[r²SCAN] CdMgS2 (space group Pmn21) (remark: without LO-TO splitting): ω_max(Γ) = 352 cm-1
[PBEsol] MgInCl3 (space group Pm-3m): cell volume per atom = 23.8 A^3/atom
[r²SCAN] cesium silver bismuth chloride double perovskite (space group Fm-3m): total (electronic + ionic) dielectric constant = 11.0
[r²SCAN] ScCo3B2 (space group P6/mmm): density of states N(E) averaged over approximately E_F ± 0.2 eV = 0.502 states/eV per atom
[PBEsol] BaPt3Si2 (space group P6/mmm): density of states N(E) averaged over approximately E_F ± 0.2 eV = 0.559 states/eV per atom, Voigt–Reuss–Hill shear modulus = 27.69 GPa, VRH Young's modulus = 78.02 GPa, single-crystal elastic constant C11 = 143.7 GPa, single-crystal elastic constant C12 = 126.0 GPa, single-crystal elastic constant C13 = 141.5 GPa
[HSE06] α-VIr, uniaxially strained by -1.5% along [100], zero transverse strain: density of states N(E) averaged over approximately E_F ± 0.2 eV = 0.143 states/eV per atom, energy relative to the unstrained structure = 5.646 meV/atom, axial stress under uniaxial loading (tensile positive) = -9.088 GPa
[mTASK] In2SSeTe (space group Cm): electron effective mass = 0.26 mₑ
[MACE-MPA-0 (machine-learned potential)] Ga5Al3N7Sb (space group P3m1): Voigt–Reuss–Hill shear modulus = 49.40 GPa, VRH Young's modulus = 128.1 GPa, single-crystal elastic constant C11 = 242.1 GPa, single-crystal elastic constant C12 = 88.73 GPa, single-crystal elastic constant C13 = 66.80 GPa, single-crystal elastic constant C33 = 105.4 GPa
[PBEsol+DMFT] Mo (space group Ibam): largest local d moment surviving at long times in the paramagnet = 0.129 μ_B, max. d-shell μ_inst = 1.779 μ_B, quasiparticle mass renormalization = 1.124
[HSE06] MgAu3 (space group I4/mmm): calculated bandgap energy = 0.00 eV
[PBEsol] hcp lead, starting from hexagonal close packing (remark: without LO-TO splitting): ω_max(Γ) = 73 cm-1
[PBEsol] Sn2Sb2Se5 (space group Cm): Voigt–Reuss–Hill shear modulus = 21.81 GPa, VRH Young's modulus = 55.45 GPa, Voigt-Reuss-Hill Poisson ratio ν_VRH = 0.271, longitudinal wave velocity of the polycrystalline aggregate = 3.430 km s⁻¹, shear sound speed (polycrystalline) = 1.921 km s⁻¹, Debye temperature Θ_D from the average sound velocity = 211.3 K
[HSE06] CsCl-type RhIn (space group Pm-3m), -1% biaxial strain in the (001) plane: cell volume per atom = 16.4 A^3/atom; vs experiment: unstrained RhIn (Pm-3m): volume = 16.32 Å³/atom (diffraction)
[rVV10] I2BrF (space group C2/m): ΔE_f = -0.77 eV per atom
[PBEsol] CaLaS2 (space group R-3m), using the CaYS2 cell parameters: density of states N(E) averaged over approximately E_F ± 0.2 eV = 0.340 states/eV per atom, mean Fermi velocity ⟨v_F⟩ = 6.319 10⁵ m/s, intraband plasma frequency ω_p (isotropic average) = 4.524 eV, unscreened plasma energy in the basal plane = 4.688 eV, c-axis Drude plasma frequency = 4.176 eV, ρ_0λ averaged over transport directions = 17.02 10⁻¹⁶ Ω m²
[PBEsol0] HfS2 (hafnium disulfide) (space group Pca21): calculated bandgap energy = 2.54 eV; vs experiment: HfS2 (P-3m1): band gap = 2.0 eV (indirect)